compound & symmetry & system & method & remark & result & measured \\
\hline
WC-type zirconium monotelluride & - & uniaxially strained by -1.2% along [11-20] & r2SCAN meta-GGA & - & a-axis lattice constant 3.805 Å; c 3.881 Å; density 7.524 g/cm3; average nearest-neighbor distance ⟨dNN⟩ 2.923 Å; smallest first-neighbour distance of zirconium 2.923 Å; longest center-to-vertex distance in the Zr coordination polyhedron 2.930 Å & unstrained ZrTe (P-6m2): a = 3.76, c = 3.86 Å (diffraction) \\
1T-titanium(IV) telluride & P-3m1 & under biaxial strain of -2% in the (11-20) plane & r²SCAN+D3(BJ) & - & a-axis lattice constant 3.729 Å; c 6.426 Å; density 6.411 g/cm3; average nearest-neighbor distance ⟨dNN⟩ 2.736 Å; smallest first-neighbour distance of titanium 2.736 Å; longest center-to-vertex distance in the Ti coordination polyhedron 2.758 Å & unstrained TiTe2 (hexagonal, P-3m1): a = 3.782, c = 6.552 Å, density 6.34 g/cm³ \\
Al2Cu2IrRu & Fmm2 & - & r2SCAN meta-GGA & - & a-axis lattice constant 4.654 Å; b-axis length 9.162 Å; c 7.585 Å; density 9.741 g/cm3; average nearest-neighbor distance ⟨dNN⟩ 2.416 Å & - \\
SrBaGeAs2 & P21 & under biaxial strain of -0.75% in the (001) plane & r2SCAN meta-GGA & - & a-axis lattice constant 7.517 Å; b-axis length 9.458 Å; c 8.656 Å; density 5.017 g/cm3; average nearest-neighbor distance ⟨dNN⟩ 2.711 Å; smallest first-neighbour distance of barium 3.227 Å & - \\
Pb6Se5 & C2/m & - & r2SCAN meta-GGA & - & a-axis lattice constant 7.414 Å; b-axis length 12.85 Å; c 7.479 Å; density 8.091 g/cm3; average nearest-neighbor distance ⟨dNN⟩ 3.044 Å; cell angle beta (conventional cell) 109.3 degrees & - \\
RbHSe & P21/m & - & DFT (PBEsol) & doubtful & a-axis lattice constant 4.598 Å; b-axis length 5.332 Å & - \\
yttrium pentaphosphide & P21/m & uniaxially strained by +2% along [100] & HSE06 hybrid DFT & - & a-axis lattice constant 5.043 Å; b-axis length 9.340 Å; c 5.317 Å; density 3.305 g/cm3; average nearest-neighbor distance ⟨dNN⟩ 2.292 Å; smallest first-neighbour distance of phosphorus 2.154 Å & - \\
SnCuAgTe3 & P21/m & uniaxially strained by +0.8% along [100] & r2SCAN meta-GGA & - & a-axis lattice constant 8.437 Å; b-axis length 4.310 Å; c 8.822 Å; density 6.976 g/cm3; average nearest-neighbor distance ⟨dNN⟩ 2.802 Å; smallest first-neighbour distance of tin 2.994 Å & - \\
InAuSc2 & P4/mmm & - & r2SCAN meta-GGA & - & a-axis lattice constant 3.417 Å; c 7.180 Å; density 7.955 g/cm3; average nearest-neighbor distance ⟨dNN⟩ 2.968 Å & - \\
orthorhombic cesium lead tribromide & Pnma & under biaxial strain of -1% in the (010) plane & r2SCAN meta-GGA & - & a-axis lattice constant 9.752 Å; b-axis length 4.650 Å; c 16.77 Å; density 5.064 g/cm3; average nearest-neighbor distance ⟨dNN⟩ 3.113 Å; smallest first-neighbour distance of lead 2.862 Å & CsPbBr3 (Pnma): a = 8.258 Å (powder XRD, on the paper's own axes); unstrained CsPbBr3 (orthorhombic, Pnma): density 4.87 g/cm³ (300 K) \\
RuTiZrSr3O9 & Amm2 & - & r2SCAN meta-GGA & - & a-axis lattice constant 4.008 Å; b-axis length 5.642 Å; c 16.93 Å; density 5.614 g/cm3; average nearest-neighbor distance ⟨dNN⟩ 2.117 Å & - \\
Mg3Ti5 & Cmmm & - & r2SCAN meta-GGA & - & a-axis lattice constant 8.027 Å; b-axis length 9.002 Å; c 4.090 Å; density 3.509 g/cm3; average nearest-neighbor distance ⟨dNN⟩ 2.830 Å & - \\
Zr2GeAs3 & P-4m2 & - & r2SCAN meta-GGA & - & a-axis lattice constant 3.716 Å; c 8.278 Å; density 6.970 g/cm3; average nearest-neighbor distance ⟨dNN⟩ 2.738 Å & - \\
Y4SnS7 & P-3m1 & - & r²SCAN+rVV10 & - & a-axis lattice constant 4.018 Å; c 21.66 Å; density 3.831 g/cm3; average nearest-neighbor distance ⟨dNN⟩ 2.715 Å; smallest first-neighbour distance of sulfur 2.618 Å; longest center-to-vertex distance in the S coordination polyhedron 2.925 Å & - \\
vanadium digermanide & P6222 & under biaxial strain of +1% in the (0001) plane & r2SCAN meta-GGA & - & a-axis lattice constant 4.825 Å; c 6.539 Å; density 7.414 g/cm3; average nearest-neighbor distance ⟨dNN⟩ 2.585 Å; smallest first-neighbour distance of germanium 2.584 Å; longest center-to-vertex distance in the Ge coordination polyhedron 2.791 Å & VGe2 (C40 (CrSi2 type), P6222): a = 4.806, c = 6.634 Å (metastable, synthesized at high pressure, X-ray powder diffraction) \\
SnVS2Se2 & Pm & under biaxial strain of +3% in the (100) plane & rev-vdW-DF2 & - & a-axis lattice constant 5.568 Å; b-axis length 3.632 Å; c 6.673 Å; density 4.820 g/cm3; average nearest-neighbor distance ⟨dNN⟩ 2.465 Å; smallest first-neighbour distance of selenium 2.419 Å & - \\
HgMg4Te5 & R-3m & under 4 GPa pressure & r2SCAN meta-GGA & - & a-axis lattice constant 4.129 Å; c 50.97 Å; density 6.194 g/cm3; average nearest-neighbor distance ⟨dNN⟩ 2.919 Å; smallest first-neighbour distance of mercury 2.994 Å; longest center-to-vertex distance in the Hg coordination polyhedron 2.994 Å & - \\
Ga5InAg & P4/mmm & - & r2SCAN meta-GGA & - & a-axis lattice constant 4.083 Å; c 8.305 Å; density 6.853 g/cm3; average nearest-neighbor distance ⟨dNN⟩ 2.889 Å & - \\
Sn2Ag2Ca3As4 & P-3m1 & under biaxial strain of +0.5% in the (0001) plane & r²SCAN+rVV10 & - & a-axis lattice constant 4.350 Å; c 17.05 Å; density 5.188 g/cm3; average nearest-neighbor distance ⟨dNN⟩ 2.800 Å; smallest first-neighbour distance of silver 2.513 Å; longest center-to-vertex distance in the Ag coordination polyhedron 2.513 Å & - \\
V2Y2O7 & Fd-3m & under biaxial strain of +0.75% in the (111) plane & r2SCAN meta-GGA & - & a-axis lattice constant 10.04 Å; density 5.143 g/cm3; average nearest-neighbor distance ⟨dNN⟩ 2.001 Å; smallest first-neighbour distance of yttrium 2.172 Å; longest center-to-vertex distance in the Y coordination polyhedron 2.180 Å; strain along the (111) plane normal -0.368 % & unstrained V2Y2O7 (Fd-3m): a = 10.014 Å (X-ray diffraction) \\
HgCu2GeSe2Te2 & Amm2 & uniaxially strained by +3.6% along [100] & r2SCAN meta-GGA & - & a-axis lattice constant 8.809 Å; b-axis length 8.512 Å; c 11.19 Å; density 6.438 g/cm3; average nearest-neighbor distance ⟨dNN⟩ 2.521 Å; smallest first-neighbour distance of copper 2.421 Å & - \\
AlCu4Mg3 & I4/mmm & - & r2SCAN meta-GGA & - & a-axis lattice constant 4.347 Å; c 12.27 Å; density 5.071 g/cm3; average nearest-neighbor distance ⟨dNN⟩ 2.626 Å & - \\
keatite (silicon dioxide) & P43212 & - & DFT (PBEsol) & - & a-axis lattice constant 7.535 Å; c 9.094 Å; density 2.319 g/cm3; average nearest-neighbor distance ⟨dNN⟩ 1.615 Å; smallest first-neighbour distance of oxygen 1.612 Å; longest center-to-vertex distance in the O coordination polyhedron 1.623 Å & a = 7.456, c = 8.604 Å (keatite, tetragonal); SiO2 (amorphous, fused quartz glass): density 2.2 g/cm³ (293 K) \\
CdCr2C & Cm & magnetic ordering: UUD & DFT (PBEsol) & - & a-axis lattice constant 4.966 Å; b-axis length 2.868 Å; c 6.914 Å; density 7.935 g/cm3; average nearest-neighbor distance ⟨dNN⟩ 2.172 Å & - \\